Task: estimate the DFT (r2SCAN) result for rhombohedral lead zirconium oxide [R3c, no. 161].
Answer: average volume per atom 15 Å³ per atom
As measured, PbZrO3 (Pbam) has a volume of 14.27 Å³/atom (100 K, diffraction).

Q: What does DFT (r2SCAN) give for Hf₂TiSe₂S₄ [R3̄m, no. 166]?
A: The average volume per atom is 24 Å³ per atom.

Task: estimate the optB86b-vdW result for TlAs4O6Br [P6/mmm].
Answer: net spin moment 0.0 Bohr magnetons per atom

Task: estimate the DFT (r2SCAN) result for Ba₃Si₆O₁₂N₂ [P3̄, no. 147].
Answer: crystal density 4.18 g/cm3, energy above the lowest-energy combination of other phases -14 meV atom⁻¹ and cohesive energy 6.31 eV per atom

Q: What does r²SCAN+rVV10, averaged at 300 K give for HfSnO₄ [Pmmm, no. 47]?
A: The mean hole effective mass m_h* is 1.81 m_e.

Q: What does DFT (LDA) give for chromium heminitride [P3̄1m, no. 162] (compare: mixture)?
A: The calculated LDA band gap is 0.00 eV.
In experiments on it, the band gap is 0 eV (metallic, no gap).

Q: What does DFT (r2SCAN) give for Hf2Sn2N [P-3m1]?
A: The average volume per atom is 20 Å³ per atom.

Task: estimate the DFT (r2SCAN) result for Ruddlesden-Popper distrontium stannate [I4/mmm, no. 139].
Answer: net spin moment 0.0 Bohr magnetons per atom

Q: What does r²SCAN+U give for Bi₂MnO₆ [P312, no. 149]?
A: The maximum atomic magnetic moment μ_max is 2.63 μB, the magnetisation μ_0M is 0.00 T and the FM stabilisation energy against the most favourable competing order is -12 meV per magnetic atom.

Q: What does HSE06+D3 give for delafossite copper(I) gallium oxide?
A: The calculated VBM–CBM gap is 2.6 eV.
In the lab, it shows a band gap of 2.55 eV (powder, optical absorption).

Task: estimate the DFT (r2SCAN) result for Rb₃W₂Co₄As₆ [I4/mmm, no. 139] (remark: the magnetic order is undecided).
Answer: net spin moment 0.0 Bohr magnetons per atom

Task: estimate the DFT (r2SCAN) result for PrCo₂In [Pmma, no. 51].
Answer: formation energy per atom -0.2 eV per atom